Calculated properties

compound & space group & system & method & remark & result & lab value \\
\hline
monoclinic ZnC$_{2}$Se$_{2}$ & Pc, no. 7 & at 8 GPa & LDA+U & - & volume 13 Å³ per atom & - \\
tetragonal FeCoSi$_{4}$ & P4/mmm, no. 123 & - & revPBE & - & density of states within about 0.4 eV of the Fermi level 0.603 states/eV per atom & - \\
orthorhombic Ca$_{2}$OCl$_{2}$ & Cmmm, no. 65 & - & GGA-PBEsol & - & hole mass (harmonic mean over directions) 1.342 m_e & - \\
YScGaN3 & P3m1 & - & SevenNet-0+D3(BJ) (machine-learned potential) & - & formation energy -1.3 eV per atom & - \\
ZrSnS$_{2}$Se$_{2}$ & - & two-dimensional crystal, +1.2% biaxial strain in its plane & WC & - & work function 6.1 eV & - \\
cubic NiFe & Pm-3m, no. 221 & - & GGA-PBE & - & volume 12 Å³ per atom & NiFe (P4/mmm): volume 11.49 Å³/atom (diffraction) \\
rhombohedral ZnGeAs$_{2}$ & R3m, no. 160 & - & rSCAN & doubtful: it includes the strain energy of another functional's geometry & energy relative to the I-42d structure 71.10 meV/atom & - \\
orthorhombic RuNbO$_{4}$ & Cmmm, no. 65 & -1.2% biaxial strain in the (001) plane & r²SCAN & - & calculated band gap 0.0 eV & - \\
CuCoNiAl3 & P3m1 & - & PET-OMat-S (machine-learned potential) & - & volume 12 Å³ per atom & - \\
Li2O & Pn-3m & - & RPBE & - & lowest optical phonon at the zone centre (negative if imaginary) -31.43 cm⁻¹ & - \\
hcp Rh & - & - & revPBE & - & density of states within about 0.2 eV of the Fermi level 1.750 states/eV per atom & - \\
hexagonal WC & P-6m2, no. 187 & - & PET-MAD-S 1.6 (machine-learned potential) & - & volume 11 Å³ per atom & volume 10.38 Å³/atom (300 K, diffraction) \\
rhombohedral TiHfCN & R3m, no. 160 & +2.25% shear strain between [1-100] and [0001] & r2SCAN+rVV10 & - & calculated band gap 0.0 eV & - \\
cubic Tl$_{2}$AgTiF$_{6}$ & Fm-3m, no. 225 & - & GGA-PBEsol & - & Poisson's ratio (Hill average) 0.443 & - \\
alpha-Mg$_{3}$Bi$_{2}$ & - & - & r²SCAN & - & volume 28 Å³ per atom & - \\
hexagonal CsBa₂AsBr₂ & P-6m2, No. 187 & (0001) in-plane biaxial strain of +1.5% & HSE & - & calculated smallest direct gap 1.529 eV & - \\
orthorhombic Zn$_{3}$STe$_{2}$ & C222, no. 21 & -1.2% biaxial strain in the (001) plane & GGA-PBEsol & - & hole mass (harmonic mean over directions) 0.227 m_e; energy relative to the unstrained cell 1.982 meV/atom; mean in-plane stress, positive in tension -0.940 GPa & - \\
hexagonal YFe$_{3}$NiC & P6/mmm, no. 191 & - & GGA-PBE & - & largest spin moment on one atom 1.620 μB & - \\
BaPbZr2O6 & I4mm & +1% uniaxial strain along [100], other dimensions held & GGA-PBEsol & doubtful & hole mass (harmonic mean over directions) 1.450 m_e & - \\
hexagonal InP & P6$_{3}$mc, no. 186 & on the lattice of InAs & PET-MAD-S 1.6 (machine-learned potential) & - & elastic constant C44 27.10 GPa; Poisson's ratio (Hill average) 0.210; longitudinal speed of sound in a polycrystal 4.479 km/s; transverse speed of sound in a polycrystal 2.714 km/s; elastic Debye temperature 292.7 K & unstrained InP (F-43m): Poisson's ratio 0.36, transverse speed of sound 3.1 km/s; unstrained InP (cubic, F-43m): Debye temperature 420 K (300 K); unstrained InP (zincblende, F-43m): longitudinal speed of sound 5.13 km/s (300 K) \\
monoclinic GaIn$_{2}$BN$_{4}$ & Pm, no. 6 & - & GGA-PBEsol & - & calculated band gap 0.4 eV & - \\
cubic Tb$_{3}$Ni$_{6}$Ga$_{2}$ & Im-3m, no. 229 & - & GGA-PBE & - & formation energy -0.5 eV per atom & - \\
monoclinic RuNi$_{3}$Si$_{4}$ & Pm, no. 6 & -0.5% biaxial strain in the (001) plane & GFN1-xTB (tight binding) & doubtful: it relaxed to a cell whose proportions differ from the given one's by over 8% & energy relative to the unstrained cell 0.258 meV/atom; mean in-plane stress, positive in tension -0.764 GPa & - \\
monoclinic GeSi$_{3}$O$_{8}$ & C2/m, no. 12 & -2.4% biaxial strain in the (001) plane, other dimensions held & GGA-PBEsol & - & lowest optical phonon at the zone centre (negative if imaginary) 186.1 cm⁻¹ & - \\